According to r²SCAN, Mn2Fe5Al (I4/mmm) has a maximum on-site magnetic moment of 3.53 μB, a volume magnetization μ_0M of 1.45 T, a magnitude of the spin polarization at the Fermi level of 45 % and an energy gain of the FM state over the most stable alternative spin configuration of -69 meV per magnetic atom.
Experiment gives Al3CePd2 (P6/mmm) an ordered moment of 0.47 μB (for Ce, at a low temperature, by neutron diffraction, on an annealed polycrystal). According to r²SCAN, Al3CePd2 (P6/mmm, #191) has a maximum on-site magnetic moment of 0.86 μB, a volume magnetization μ_0M of 0.00 T, a magnitude of the spin polarization at the Fermi level of 0.00 % and an energy gain of the FM state over the most stable alternative spin configuration of -28 meV per magnetic atom.
According to r²SCAN, Fe5Zn4 (I4/mmm, #139) has a maximum on-site magnetic moment of 2.81 μB, a volume magnetization μ_0M of 1.35 T, a magnitude of the spin polarization at the Fermi level of 42 % and an energy gain of the FM state over the most stable alternative spin configuration of 97 meV per magnetic atom.
At the r²SCAN level, Ni4O8Sr (R-3m, #166) shows a maximum on-site magnetic moment of 1.66 μB, a volume magnetization μ_0M of 0.00 T and an energy gain of the FM state over the most stable alternative spin configuration of -5 meV per magnetic atom.
According to r²SCAN, GaNi6Si (Fm-3m, #225) has a maximum on-site magnetic moment of 0.26 μB, a volume magnetization μ_0M of 0.17 T, a magnitude of the spin polarization at the Fermi level of 70 % and an energy gain of the FM state over the most stable alternative spin configuration of 10 meV per magnetic atom.
According to r2SCAN+U, CaMg14O16V (P4/mmm, #123) has a maximum on-site magnetic moment of 2.22 μB, a volume magnetization μ_0M of 0.00 T and an energy gain of the FM state over the most stable alternative spin configuration of -34 meV per magnetic atom.
According to r²SCAN, Bi6FeNb3O18 (P1, #1) has a maximum on-site magnetic moment of 3.75 μB, a volume magnetization μ_0M of 0.00 T and an energy gain of the FM state over the most stable alternative spin configuration of -6 meV per magnetic atom.
When Fe2Ge2Ho (I4/mmm) is measured, the saturation moment per atom is 1.94 μB (along c, 2 K, SQUID magnetisation at 55 kOe). At the r²SCAN level, Fe2Ge2Ho (I4/mmm, #139) (remark: 4f moments left out) shows a maximum on-site magnetic moment of 2.75 μB, a volume magnetization μ_0M of 0.75 T, a magnitude of the spin polarization at the Fermi level of 3 % and an energy gain of the FM state over the most stable alternative spin configuration of 34 meV per magnetic atom.
At the r²SCAN level, Co5Fe11 (Pm-3m, #221) shows a maximum on-site magnetic moment of 2.91 μB, a volume magnetization μ_0M of 2.45 T, a magnitude of the spin polarization at the Fermi level of 38 % and an energy gain of the FM state over the most stable alternative spin configuration of 109 meV per magnetic atom.
According to r²SCAN, MgTb2 (I4/mmm, #139) (remark: 4f moments left out) has a maximum on-site magnetic moment of 0.21 μB, a volume magnetization μ_0M of 0.11 T and a magnitude of the spin polarization at the Fermi level of 15 %.
According to r²SCAN, Al4FeSm (Pmma, #51) (remark: 4f moments left out) has a maximum on-site magnetic moment of 1.47 μB, a volume magnetization μ_0M of 0.00 T, a magnitude of the spin polarization at the Fermi level of 0.00 % and an energy gain of the FM state over the most stable alternative spin configuration of -45 meV per magnetic atom.
At the r2SCAN+rVV10 level, I4O3W2 (C2/m, #12) (remark: the magnetic order is undecided) shows a maximum on-site magnetic moment of 0.10 μB, a volume magnetization μ_0M of 0.02 T, a magnitude of the spin polarization at the Fermi level of 6 % and an energy gain of the FM state over the most stable alternative spin configuration of -6 meV per magnetic atom.
In the lab, FeWO4 (P2/c) shows an ordered moment of 4.75 μB (for Fe, at 30 K, by neutron diffraction, on a powder). According to r2SCAN+U, iron(II) tungstate (P-1, #2) has a maximum on-site magnetic moment of 3.42 μB, a volume magnetization μ_0M of 0.00 T and an energy gain of the FM state over the most stable alternative spin configuration of -6 meV per magnetic atom.
At the r²SCAN level, EuMnSbF (P4/nmm) (remark: the magnetic order is undecided) shows a maximum on-site magnetic moment of 6.73 μB, a volume magnetization μ_0M of 0.00 T and an energy gain of the FM state over the most stable alternative spin configuration of -163 meV per magnetic atom.
At the r2SCAN+U level, BBiNi2O10P2 (P21/m, #11) shows a maximum on-site magnetic moment of 1.73 μB, a volume magnetization μ_0M of 0.00 T and an energy gain of the FM state over the most stable alternative spin configuration of -2 meV per magnetic atom.
At the r²SCAN level, Ba5Nb3O13 (P63/m, #176) shows a maximum on-site magnetic moment of 0.92 μB, a volume magnetization μ_0M of 0.00 T and an energy gain of the FM state over the most stable alternative spin configuration of -4 meV per magnetic atom.
Experiment gives AlErFe (MgZn2 type, P63/mmc) a saturation moment per atom of 2.11 μB. According to r²SCAN, AlErFe (Amm2, #38) (remark: 4f moments left out) has a maximum on-site magnetic moment of 2.77 μB, a volume magnetization μ_0M of 0.15 T, a magnitude of the spin polarization at the Fermi level of 10 % and an energy gain of the FM state over the most stable alternative spin configuration of -10 meV per magnetic atom.
According to r²SCAN, Si2Y3 (P4/mbm, #127) (remark: the magnetic order is undecided) has a maximum on-site magnetic moment of 0.12 μB, a volume magnetization μ_0M of 0.07 T and a magnitude of the spin polarization at the Fermi level of 16 %.
At the r²SCAN level, CaGd2Te4 (C2/m, #12) shows a maximum on-site magnetic moment of 7.03 μB, a volume magnetization μ_0M of 0.00 T and an energy gain of the FM state over the most stable alternative spin configuration of -1 meV per magnetic atom.
According to r²SCAN, HfCo3Al2 (P-3m1) has a maximum on-site magnetic moment of 1.07 μB, a volume magnetization μ_0M of 0.00 T, a magnitude of the spin polarization at the Fermi level of 0.00 % and an energy gain of the FM state over the most stable alternative spin configuration of -31 meV per magnetic atom.
At the r2SCAN+U level, FeSeO4 (Cmcm) shows a maximum on-site magnetic moment of 3.45 μB, a volume magnetization μ_0M of 0.00 T and an energy gain of the FM state over the most stable alternative spin configuration of -11 meV per magnetic atom.
At the r²SCAN level, GaNi14Si (P4/mmm, #123) shows a maximum on-site magnetic moment of 0.91 μB, a volume magnetization μ_0M of 0.55 T, a magnitude of the spin polarization at the Fermi level of 75 % and an energy gain of the FM state over the most stable alternative spin configuration of 55 meV per magnetic atom.
Measurements on CaO4V2 (Pnma) find an ordered moment of 1.06 μB (CaFe2O4 type, powder, for V, 4.2 K, neutron diffraction). At the r²SCAN level, CaFe2O4-type CaO4V2 shows a maximum on-site magnetic moment of 1.45 μB, a volume magnetization μ_0M of 0.00 T and an energy gain of the FM state over the most stable alternative spin configuration of -25 meV per magnetic atom.
At the r²SCAN level, TaV3 (Fm-3m, #225) shows a maximum on-site magnetic moment of 1.12 μB, a volume magnetization μ_0M of 0.00 T, a magnitude of the spin polarization at the Fermi level of 0.00 % and an energy gain of the FM state over the most stable alternative spin configuration of -42 meV per magnetic atom.
At the r2SCAN+rVV10 level, shandite-type Ni3S2Tl2 (remark: the magnetic order is undecided) shows a maximum on-site magnetic moment of 0.14 μB, a volume magnetization μ_0M of 0.04 T, a magnitude of the spin polarization at the Fermi level of 5 % and an energy gain of the FM state over the most stable alternative spin configuration of 1 meV per magnetic atom.
At the r2SCAN+rVV10 level, CrSiSe3 (R-3) shows a maximum on-site magnetic moment of 2.91 μB, a volume magnetization μ_0M of 0.00 T and an energy gain of the FM state over the most stable alternative spin configuration of -5 meV per magnetic atom.
At the r²SCAN level, Y5Sc4GaGe3 (Cm) (remark: the magnetic order is undecided) shows a maximum on-site magnetic moment of 0.31 μB, a volume magnetization μ_0M of 0.16 T, a magnitude of the spin polarization at the Fermi level of 37 % and an energy gain of the FM state over the most stable alternative spin configuration of 1 meV per magnetic atom.
As measured, Ni2GeO4 (Fd-3m) has an ordered moment of 2.2 μB (cubic, for Ni, 4.2 K). At the r²SCAN level, nickel germanate (Fd-3m, #227) shows a maximum on-site magnetic moment of 1.65 μB, a volume magnetization μ_0M of 0.00 T and an energy gain of the FM state over the most stable alternative spin configuration of -5 meV per magnetic atom.
At the r²SCAN level, F6MnPd (R-3, #148) (remark: the magnetic order is undecided) shows a maximum on-site magnetic moment of 2.37 μB, a volume magnetization μ_0M of 0.12 T and an energy gain of the FM state over the most stable alternative spin configuration of -16 meV per magnetic atom.
According to r²SCAN, Gd4O4Se3 (Cm, #8) has a maximum on-site magnetic moment of 6.86 μB, a volume magnetization μ_0M of 0.00 T and an energy gain of the FM state over the most stable alternative spin configuration of -6 meV per magnetic atom.
According to r²SCAN, Ni4Ir (I4/m) has a maximum on-site magnetic moment of 0.82 μB, a volume magnetization μ_0M of 0.78 T, a magnitude of the spin polarization at the Fermi level of 70 % and an energy gain of the FM state over the most stable alternative spin configuration of 44 meV per magnetic atom.
At the r2SCAN+rVV10 level, B2Fe3Ho (P6/mmm, #191) (remark: 4f moments left out) shows a maximum on-site magnetic moment of 2.23 μB, a volume magnetization μ_0M of 0.00 T, a magnitude of the spin polarization at the Fermi level of 0.00 % and an energy gain of the FM state over the most stable alternative spin configuration of -15 meV per magnetic atom.